Simulation summary

Compound	Space group	System	Method	Remark	Result	expt.
GeN$_8$PbSi$_3$Sn	Pm	-1% equibiaxial strain in (001)	DFT (PBE)	doubtful	harmonic mean of the directional hole effective masses 1.623 m0	-
In4Te2SeS	P3m1	+1% uniaxial strain along [11-20], other dimensions held	PBE+D3	-	strain energy per atom 0.524 meV atom⁻¹; σ (uniaxial, tension positive) 0.538 GPa	-
Pb$_3$SSi	P3m1	pressure: 2 GPa	DFT (PBEsol)	-	V/N 25.8 Å³ per atom	-
TiMo₂ReS₈	P3m1	-	rev-vdW-DF2	doubtful	mean density of states in a window of roughly ±0.4 eV centred on E$_F$ 0.303 states/eV per atom; spin polarisation of the electronic states near the Fermi level 14.97 %	-
ZrSiO4	P-421m	at 2.5 GPa	r2SCAN+rVV10	doubtful	CBM effective mass 2.64 m0	-
O$_2$SnZn	P4mm	pressure: 6 GPa	B3LYP	-	calculated min. direct gap 2.611 eV	-
Sr2MnSnO6	I4/m	-	DFT (PBE)	-	magnetization M 0.30 Bohr magnetons per atom	-
GeP$_2$Si	Cm	+4.5% equibiaxial strain in (010)	DFT (PBEsol)	-	length of lattice vector a 6.807 Å; unit-cell parameter b 3.411 Å; unit-cell parameter c 6.829 Å; mass per unit volume 3.781 g cm⁻³; average distance from each atom to its closest neighbor 2.398 Å; smallest first-neighbour distance of silicon 2.366 Å	-
La3Fe5GeO14	P3	-	PBE+U	-	ΔH$_f$ -2.50 eV per atom	-
LiAuCu	Imma	-	PET-MAD-S 1.6 (machine-learned potential)	-	isotropic shear modulus μ (Hill approximation) 40.07 GPa; VRH Young's modulus 102.7 GPa; VRH Poisson's ratio 0.281; longitudinal wave speed c$_L$ in a polycrystal 3.759 km s⁻¹; isotropic aggregate V$_S$ 2.074 km s⁻¹; Debye temperature from elastic wave velocities 273.7 K	-
T′-CuLa$_2$O$_4$	-	under +0.75% shear between [100] and [001]	DFT (PBEsol)	doubtful	mean density of states in a window of roughly ±0.2 eV centred on E$_F$ 0.132 states/eV per atom	-
Al$_4$As$_5$Ga	Imm2	-	DFT-LDA	-	harmonic mean of the directional hole effective masses 0.206 m0; isotropic shear modulus μ (Hill approximation) 41.66 GPa; VRH Young's modulus 105.5 GPa; VRH Poisson's ratio 0.266; empirically estimated Vickers hardness 6.290 GPa	-
zincblende AlSb	-	-1.5% strain applied along the [001] axis	SevenNet-0 (machine-learned potential)	-	strain energy per atom 0.822 meV atom⁻¹; σ (uniaxial, tension positive) -0.570 GPa	-
B$_2$Ta	P6$_3$/mmc	-	MACE-MPA-0 (machine-learned potential)	without LO-TO splitting	highest Γ-point phonon frequency 805 cm⁻¹	-
O$_6$PbSn$_2$Sr	Pmm2	-	PBE+D3(BJ)	-	calculated bandgap energy 0.91 eV	-
H$_2$KO$_3$PS	Cm	+3% (100) biaxial strain, out-of-plane dimension fixed	rSCAN	doubtful	harmonic mean of the directional hole effective masses 8.188 m0	-
AlGaTi$_2$	P4/mmm	+1.5% strain applied along the [110] axis	rVV10	-	mean density of states in a window of roughly ±0.2 eV centred on E$_F$ 0.829 states/eV per atom; average band velocity magnitude at E$_F$ 3.473 10⁵ m/s	-
WMoAl10	P312	-0.75% uniaxial strain along [1-100]	r2SCAN meta-GGA	-	V/N 15.0 Å³ per atom	-
InOY$_3$	Pm$\bar{3}$m	-	DFT (PBEsol)	-	ΔH$_f$ -1.55 eV per atom	-
Na$_2$NbO$_6$Ta	Pmm2	pressure: 12 GPa	r2SCAN meta-GGA	doubtful	CBM effective mass 0.43 m0	-
Cu$_{10}$Hg$_2$S$_{13}$Sb$_4$	I$\bar{4}$2m	+1% equibiaxial strain in (001)	SevenNet-l3i5+D3(BJ) (machine-learned potential)	-	V/N 19.3 Å³ per atom	-
AuCd$_{11}$Gd$_2$	Pmc2$_1$	-	PBE+U	-	length of lattice vector a 6.052 Å; unit-cell parameter b 11.68 Å; unit-cell parameter c 9.271 Å	-
BiCdClO$_2$	P2$_1$/m	-	HSE06@PBE	-	calculated bandgap energy 3.99 eV	-
8H-SZn	P6$_3$mc	pressure: 2 GPa	DFT-LDA	-	V/N 18.5 Å³ per atom	SZn (8-layer polytype, P63mc) at ambient pressure: volume = 19.71 Å³/atom (diffraction)